Computed values

neighborite (NaMgF<sub>3</sub>); DFT-r2SCAN; longest distance from Mg to its first shell of neighbours 1.981 Å
Au2Cu2InBi in I4mm; MACE-MPA-0 (machine-learned potential) (remark: without LO-TO splitting); highest zone-center phonon frequency 166 cm⁻¹
trigonal MoPtTe<sub>4</sub> in P-3m1; SCAN; theoretical band gap 0.00 eV
cubic Au in Fm-3m; DFT-r2SCAN; volume 17.6 Å³ per atom [experiment: volume = 16.96 Å³/atom (diffraction)]
TiWO5 in Pm, on the lattice of HfWO5; HSEsol; theoretical band gap 1.83 eV
GeSn2C2 in Imm2; DFT (LDA); volume 16.9 Å³ per atom
CdZn4Se5 in I-4m2, -2.4% biaxial strain in the (001) plane; DFT-PBE; mean electron effective mass 0.08 electron masses
orthorhombic CaSrZr<sub>2</sub>O<sub>6</sub> in Amm2; MACE-MPA-0 (machine-learned potential) (remark: without LO-TO splitting); highest zone-center phonon frequency 776 cm⁻¹
trigonal Se in P3<sub>1</sub>21; r2SCAN+D4 (remark: doubtful: it relaxed to a cell whose proportions differ from the given one's by over 8%); energy relative to the C2/m structure -199.8 meV/atom
Mg4GeSnO8 in P2/m, on the lattice of Mg4HfSnO8; DFT-PBEsol (remark: without LO-TO splitting); highest zone-center phonon frequency 652 cm⁻¹
trigonal InAl<sub>2</sub>N<sub>3</sub> in P3m1, uniaxial [1-100] strain of -3%, laterally clamped; DFT-PBEsol; energy relative to the unstrained cell 10.43 meV/atom; uniaxial stress, positive in tension -9.109 GPa
trigonal Tl<sub>2</sub>CO in P3m1, same cell size and shape as In<sub>2</sub>CO; DFT-PBE; mean distance to the nearest neighbour 2.214 Å; mean distance from the Tl site to its 4 nearest neighbours 2.235 Å
Li2VO3 in Cc; PET-OMat-S (machine-learned potential); volume 8.8 Å³ per atom
HfSSe, isolated sheet, biaxially strained in plane by -1%; DFT-r2SCAN; theoretical band gap 1.10 eV
HfTaSnS6 in P3m1, at 4 GPa; PBE+D3(BJ); volume 19.2 Å³ per atom
monoclinic Sc<sub>5</sub>In<sub>2</sub>N<sub>7</sub> in C2/m; DFT-PBE; theoretical smallest direct gap 0.889 eV